When FeSi-type CoSi is calculated with DFT-PBEsol, the V/N is 10.5 Å³ per atom.
We ran MACE-MPA-0 (machine-learned potential) on Cs2NaAsBrCl5 (space group I4mm, #107) and found that its V/N is 31.5 Å³ per atom.
We ran DFT-PBEsol on Mn2As (space group P4/nmm, #129) and found that its V/N is 13.0 Å³ per atom. Experiment gives it a volume of 14.86 Å³/atom (diffraction).
We ran MS-B86bl on TiFeCoSi (space group F-43m, #216) (under biaxial strain of +0.75% in the (001) plane) and found that its V/N is 11.6 Å³ per atom.